DFT results

Measurements on PbZrO3 (Pbam) find a volume of 14.25 Å³/atom (300 K, diffraction).
Task: estimate the PBEsol result for PbZrO3 (P21/m).
Answer: volume 14 Å³ per atom

Task: estimate the PBEsol result for RbCaSbBr6 (P-31m).
Answer: mean electron mass 1.03 electron masses

Q: What does HSE06 give for AlIn2GaP3Sb (Pm) (+0.8% biaxial strain parallel to (001))?
A: The lattice constant a is 7.216 Å, the lattice constant b is 4.172 Å, the lattice constant c is 7.157 Å, the density is 4.429 g/cm³, the mean distance to the nearest neighbour is 2.454 Å and the shortest distance from P to its first shell of neighbours is 2.369 Å.

Q: What does MACE-MPA-0 (machine-learned potential) give for Hf4AuCu2Ga (R-3m)?
A: The energy of formation is -0.3 eV per atom.

Task: estimate the MACE-MPA-0 (machine-learned potential) result for CrFe3PtNi (Pm).
Answer: volume 12 Å³ per atom

Q: What does r2SCAN give for HfTiFe3Sb2 (P1)?
A: The volume is 15 Å³ per atom.

Q: What does PET-MAD-S 1.6 (machine-learned potential) give for BeCdSe2 (I-42d)?
A: The bulk modulus is 61 GPa.

Q: What does PBEsol give for AsSO (I4/mmm) (remark: without LO-TO splitting)?
A: The top optical phonon is 520 cm⁻¹.

Q: What does PET-MAD-S 1.6+D3(BJ) (machine-learned potential) give for 2H-SnS2 (P-3m1)?
A: The volume is 23 Å³ per atom.

Q: What does MS2 give for Rn (Fm-3m)?
A: The mean electron mass is 0.38 electron masses.

Task: estimate the HSE06+D3 result for W2TiS5Te (Cm).
Answer: calculated smallest direct gap 0.853 eV

Task: estimate the HSE06 result for Mn4Pd3Ni (I4/mmm).
Answer: calculated band gap 0.0 eV

Q: What does TM give for YTiVIr2 (I-4m2)?
A: The volume is 18 Å³ per atom.

Experiment gives unstrained ZnS (phase not stated) an electron mass of 0.28 m_e (at Γ).
Task: estimate the r2SCAN result for 6H-ZnS (uniaxial [11-20] strain of -1.5%).
Answer: mean electron mass 0.20 electron masses

Q: What does PBEsol give for Ni5Ga3 (Cmmm)?
A: The density of states within about 0.2 eV of the Fermi level is 0.480 states/eV per atom.

Task: estimate the r2SCAN result for Pt3Pd4Ge4 (P3m1).
Answer: energy of formation -0.4 eV per atom

Q: What does WC give for KNbO3 (P4mm) (+5.4% shear deformation between [110] and [001]) (remark: doubtful)?
A: The hole mass (harmonic mean over directions) is 1.507 m_e.

Task: estimate the SevenNet-l3i5 (machine-learned potential) result for ordered Mo0.5W0.5O3 (P4mm).
Answer: volume 15 Å³ per atom

Task: estimate the HSE06 result for CoCuAl (P3m1) (remark: doubtful).
Answer: energy of formation -0.1 eV per atom

Q: What does PBEsol give for LTO La2CuO4 (-1.5% biaxial strain parallel to (001))?
A: The calculated band gap is 0.0 eV.

Q: What does optB88-vdW give for C4H9Cl2F3O3PSeSb (P21/c)?
A: The hole mass (harmonic mean over directions) is 3.298 m_e.

Q: What does r2SCAN give for Ba2YAuO6 (P4/mmm) (P4/mmm ordering, 67% unlike pairs)?
A: The density is 7.217 g/cm³ and the mean distance to the nearest neighbour is 2.228 Å.

Task: estimate the r2SCAN+SOC result for Sr2RuAgZn6 (C2/m).
Answer: density of states within about 0.2 eV of the Fermi level 0.404 states/eV per atom

Q: What does LAK give for Cs2Sr2PAs (P4mm)?
A: The volume is 41 Å³ per atom.